rhombohedral Sn₂Si₇C (space group R3m), biaxially strained by -0.75% in the (0001) plane
functional: DFT (LDA)
volume: 20 Å³ per atom

tetragonal Cu₃AgCl₄ (space group I4̄2m), biaxially strained by +0.8% in the (001) plane
functional: HSEsol
volume: 21 Å³ per atom

ZrSn2S5Se (space group P3m1)
functional: rVV10
remark: without LO-TO splitting
highest zone-center phonon: 326 cm⁻¹

hexagonal SrAg₅ (space group P6/mmm), biaxially strained by +3% in the (112̄0) plane
functional: DFT (LDA)
volume: 21 Å³ per atom
lab value: unstrained SrAg5 (P6/mmm): volume 21.29 Å³/atom (diffraction)

triclinic trizinc divanadate (Zn₃V₂O₈) (space group P1̄)
functional: DFT-PBEsol
calculated smallest direct gap: 2.592 eV
lab value: Zn3V2O8 (Cmce): band gap 2.96 eV (powder, UV-vis absorption edge with integrating sphere)

monoclinic RbNaCdO₂ (space group C2/m)
functional: rev-vdW-DF2
remark: doubtful: it includes the strain energy of another functional's geometry
formation energy: -1.3 eV per atom

trigonal Ni₂Ga₂Al (space group P3̄m1)
functional: DFT-PBEsol
density of states within about 0.2 eV of the Fermi level: 0.267 states/eV per atom
Drude plasma energy (mean over directions): 5.563 eV
Drude plasma energy (in the basal plane): 5.802 eV
Drude plasma energy (along c): 5.050 eV
resistivity times mean free path, ρλ (mean over directions): 12.95 10⁻¹⁶ Ω m²
resistivity times mean free path, ρλ (in the basal plane): 12.03 10⁻¹⁶ Ω m²

tetragonal KNaMg₂Bi₂ (space group P4mm)
functional: PET-MAD-S 1.6 (machine-learned potential)
bulk modulus: 23 GPa